Computed values

Q: What does r2SCAN give for Nb₃GaN₆ (space group Cmc2₁, no. 36)?
A: The cell volume per atom is 10.7 Å3/atom.

Q: What does r²SCAN+rVV10 give for SiTeS₄ (space group I4/mcm, no. 140)?
A: The cell volume per atom is 24.3 Å3/atom.

Task: estimate the r²SCAN+U result for La3Mg4Sb5O21 (space group C2).
Answer: cell volume per atom 12.6 Å3/atom

Q: What does r2SCAN give for Hf2TaC2N (space group P-3m1)?
A: The cell volume per atom is 11.7 Å3/atom.

Q: What does r2SCAN give for GaKSe₂ (space group Cmc2₁, no. 36) (no spin)?
A: The cell volume per atom is 36.5 Å3/atom.

Task: estimate the r2SCAN result for ordered Cs₀.₅Li₀.₅Ge (space group Fd-3m, no. 227).
Answer: cell volume per atom 31.4 Å3/atom

Q: What does PBEsol give for Mn₃TaTi₂Ge₃ (space group Amm2, no. 38)?
A: The cell volume per atom is 13.6 Å3/atom.

Q: What does r²SCAN+rVV10 give for SnCu₄Te₄ (space group P6₃mc, no. 186)?
A: The cell volume per atom is 25.4 Å3/atom.

Q: What does r²SCAN+U give for YCoMnO5 (space group Pbam)?
A: The cell volume per atom is 10.7 Å3/atom.

Q: What does vdW-DF-cx give for gallium selenide (GaSe) (space group Iba2, no. 45)?
A: The cell volume per atom is 22.4 Å3/atom.
When GaSe (P63/mmc) is measured, the volume is 24.24 Å³/atom (diffraction).

Q: What does r²SCAN+U give for GeV₂O₅ (space group Fddd, no. 70)?
A: The cell volume per atom is 12.0 Å3/atom.

Task: estimate the r2SCAN result for Sm₁₆AsS₁₅ (space group Pmmm, no. 47).
Answer: cell volume per atom 22.9 Å3/atom

Task: estimate the r2SCAN result for Ni₄Nb₄TaP₄ (space group I4/m, no. 87).
Answer: cell volume per atom 13.3 Å3/atom

Q: What does r²SCAN+rVV10 give for AlN₂O₆F (space group C2/c, no. 15)?
A: The cell volume per atom is 11.1 Å3/atom.

Q: What does HSE06 give for Tc₃HfCu₃CaO₁₂ (space group R-3, no. 148)?
A: The cell volume per atom is 10.8 Å3/atom.

Q: What does r²SCAN+rVV10 give for MoTiCoS₆ (space group P2/m, no. 10)?
A: The cell volume per atom is 18.3 Å3/atom.

Task: estimate the r2SCAN result for Zn₂Lu₂O₅ (space group Pc, no. 7).
Answer: cell volume per atom 13.0 Å3/atom

Q: What does r²SCAN+rVV10 give for Ga₂FeS₅ (space group Pnma, no. 62)?
A: The cell volume per atom is 20.1 Å3/atom.

Task: estimate the r2SCAN result for WCu₄O₅ (space group P4/nmm, no. 129).
Answer: cell volume per atom 13.9 Å3/atom

Q: What does r2SCAN give for Pd₃Ni₂ (space group R-3m, no. 166)?
A: The cell volume per atom is 13.6 Å3/atom.

Q: What does r2SCAN give for Sn₃Ta₂Hf (space group P2₁2₁2₁, no. 19)?
A: The cell volume per atom is 20.7 Å3/atom.

Q: What does r²SCAN+rVV10 give for Al₂AgLiTe₄ (space group I-4, no. 82)?
A: The cell volume per atom is 29.9 Å3/atom.

Q: What does r2SCAN give for ZnGeSb₂ (space group P-4m2, no. 115)?
A: The cell volume per atom is 28.5 Å3/atom.

Task: estimate the r²SCAN+rVV10 result for MoSe3 (space group Immm).
Answer: cell volume per atom 30.6 Å3/atom